DFT results

[r2SCAN0] chalcopyrite silver aluminium selenide, +1.6% uniaxial deformation along [110], cell otherwise fixed: computed band gap = 3.24 eV; vs lab value: unstrained AgAlSe2 (I-42d): band gap 2.55 eV
[OFR2] Pt₂S₂Se₄Sn (space group P3m1): computed band gap = 0.00 eV
[GW (G₀W₀@r2SCAN)] B1 potassium bromide, [111] axis strained uniaxially by -1.5%: computed band gap = 7.34 eV; vs lab value: unstrained KBr (Fm-3m): optical gap 6.7 eV (lowest absorption peak)
[BEEF-vdW] calcium molybdenum oxide CaMo₂O₅ (space group Pmmn): computed band gap = 0.00 eV
[GLLB-SC] C4Cl3CoO4Si (space group R3), at 4.5 GPa: computed band gap = 5.90 eV
[r2SCAN] AsCNbZr (space group P3̄m1): computed band gap = 0.00 eV
[M05] Cu₂Se₃Si (space group Cc): computed band gap = 2.24 eV
[HSE06] Cd₅MgSSe₅ (space group P3m1): computed band gap = 1.76 eV
[GW (G₀W₀@r2SCAN)] barium zirconate (BaZrO₃) (space group I4/mcm), +6.75% [100]/[001] shear strain: computed band gap = 4.67 eV; vs lab value: BaZrO3 (Pm-3m): optical gap 4.76 eV (assuming an indirect gap, at an unstated temperature, from a Tauc plot of transmission, on a single crystal)
[TPSS] Ta-Rh-Co-Al compound TaRh₃Co₃Al (space group Amm2): computed band gap = 0.00 eV
[HSE06] Mo10B4AsP (space group I422), -2% uniaxial strain along [100]: computed band gap = 0.00 eV
[r2SCAN+rVV10] titanium cobalt palladium silicide Ti₂CoPd₂Si₄ (space group P3̄m1), [112̄0] axis strained uniaxially by +0.8%: computed band gap = 0.00 eV
[PBEsol+SOC] Fe-Ni compound Fe₇Ni₂ (space group P3̄m1): computed band gap = 0.00 eV
[vdW-DF] Ca-Au-Ga compound CaAuGa₆ (space group P4/mmm), under an applied pressure of 20 GPa: computed band gap = 0.00 eV
[DD-r2SCANH] Ba₂O₆SeZn (space group R3̄m): computed band gap = 3.78 eV
[HSE06] AsB₂P (space group R3m), biaxial ε_∥ = -2.4%, (101̄0) plane: computed band gap = 1.47 eV
[r2SCAN] cubic Hf3N4 (space group I-43d), +2.4% uniaxial strain along [111]: computed band gap = 1.38 eV; vs lab value: unstrained Hf3N4 (cubic Th3P4 type, I-43d): band gap 1.8 eV (nearly direct; spectroscopy combined with theory, soft X-ray spectroscopy)
[HSE06] tantalum vanadium oxide TaVO₅ (space group P1̄): computed band gap = 3.06 eV
[HSE06] Zr2Pt2Te3Se5 (space group Pm): computed band gap = 0.00 eV
[HSE06] niobium aluminum nitride NbAlN (space group P4/nmm): computed band gap = 0.00 eV
[PBEsol] Ti-Ta-Co compound Ti₅Ta₄Co (space group P4/mmm): computed band gap = 0.00 eV
[HSE06] Nb-Fe-Co compound NbFe₄Co (space group F4̄3m): computed band gap = 0.00 eV
[evGW@r2SCAN] pentafluorophenylsilver (AgC₆F₅) (space group Cmcm): computed band gap = 5.86 eV
[DD-RSH-CAM] N₂Se₂Sr₅ (space group C2/m), biaxial ε_∥ = +3%, (001) plane: computed band gap = 1.80 eV
[HSE06] Y-Zr-Pt compound YZrPt₂ (space group P4/mmm): computed band gap = 0.00 eV
[DD-RSH-CAM] titanium iron palladium antimonide Ti₂FePdSb₂ (space group I4̄2d), under an applied pressure of 10 GPa: computed band gap = 1.01 eV
[GW (G₀W₀@HSE06)] ordered W₀.₇₅Mo₀.₂₅O₃ (space group I4mm): computed band gap = 1.44 eV
[HSE06] ordered Mg₁.₅Zn₀.₅PbS₂Se (space group P1): computed band gap = 2.56 eV
[HSE06+D3] C₈H₁₀N₁₄O₄ (space group P1̄), biaxial ε_∥ = -2%, (001) plane: computed band gap = 3.11 eV
[WC] nickel monosilicide (NiSi) (space group Pmmn), +2.25% [001]/[010] shear strain: computed band gap = 0.00 eV; vs lab value: unstrained NiSi (Pnma): band gap 0 eV (metallic, no gap)
[PBE0] ordered Sn₀.₇₅Si₀.₂₅SSe (space group P2/m), biaxial ε_∥ = +0.75%, (100) plane: computed band gap = 2.10 eV
[rev-vdW-DF2] Cl₆HPd (space group C2/m): computed band gap = 0.00 eV